crystal & symmetry & system & measured & functional & volume per atom [Å^3/atom] \\
\hline
SrGaSiH & P3m1 & - & volume 19.00 Å³/atom (diffraction) & LDA & 17 \\
Heusler HfNi₂Sn & - & - & volume 15.19 Å³/atom (diffraction) & PET-OMAD-S (machine-learned potential) & 15 \\
CaGaSiH & P3m1 & - & volume 17.26 Å³/atom (diffraction) & GGA-PBEsol & 16 \\
hexagonal tantalum diboride & - & - & volume 8.98 Å³/atom (diffraction) & r²SCAN & 9 \\
Li₂PdH₂ & I4/mmm & - & - & GGA-PBEsol & 10 \\
ScInN2 & R3m & +1.5% uniaxial strain along [11-20] & - & GGA-PBEsol & 15 \\
D022 TaAl3 & I4/mmm & at 3 GPa & TaAl3 (I4/mmm) at ambient pressure: volume 15.75 Å³/atom (293 K, diffraction) & rev-vdW-DF2 & 15 \\
Hf₄CN₃ & Pm3̄m & - & - & GGA-PBEsol & 12 \\
stishovite (SiO2) & P42/mnm & - & volume 7.75 Å³/atom (diffraction) & PBEsol+D3(BJ) & 8 \\
ordered ZnSe₀.₅Te₀.₅ & P4̄m2 & - & - & LDA & 24 \\
MgGa₂GeN₄ & I4̄ & - & - & vdW-DF-cx & 12 \\
HfSiC₂ & P3m1 & - & - & r²SCAN & 13 \\
ceria (CeO₂) & Fm3̄m & -2% isotropic strain within the (001) plane & unstrained CeO2 (Fm-3m): volume 13.18 Å³/atom (298 K, diffraction) & LAK & 13 \\
rock-salt SrS & Fm-3m & - & volume 27.27 Å³/atom (diffraction) & GGA-PBEsol & 27 \\
AlB2-type yttrium diboride & - & +1% axial strain in the [112̄0] direction & unstrained YB2 (P6/mmm): volume 12.12 Å³/atom (diffraction) & GGA-PBEsol & 12 \\
BaAlGeH & P3m1 & -0.8% axial strain in the [0001] direction & unstrained BaAlGeH (P3m1): volume 21.32 Å³/atom (300 K, diffraction) & GGA-PBE & 22 \\